* trigonal WTaS3Te (#156), vanadium substitutional on tantalum, substituted fraction x = 1/4: rev-vdW-DF2 density of states within about 0.4 eV of the Fermi level 0.470 states/eV per atom
* cubic BaCl2 (Fm-3m), (110) surface, 15.5 Å film: GGA-PBE electron affinity 1.4 eV
* SrZn2Sb2 (P-3m1), (11-20) surface, 9.0 Å film: GGA-PBEsol surface energy 0.5 J/m2
* Ga4AlAs5 (Cm), (010) surface, 8.0 Å film: HSE06@PBE ionization energy 5.4 eV
* WC-type niobium nitride, (11-20) surface, 4.4 Å thick layer: GGA-PBEsol density of states within about 0.2 eV of the Fermi level 0.833 states/eV per atom
* orthorhombic Al2InSbAs2 (#44), (100) surface, 6.3 Å thick layer: r²SCAN electron affinity 4.8 eV
* AlTaO4 (P2/c), (001) surface, 9.8 Å film: r²SCAN ionization energy 7.1 eV
* CdI2-type platinum diselenide, isolated sheet, layer count 2: LDA calculated band gap 0.2 eV; vs expt.: PtSe2 (layered 1T, P-3m1): band gap = 0.6 eV (few layers, 2 layers, scanning tunneling spectroscopy)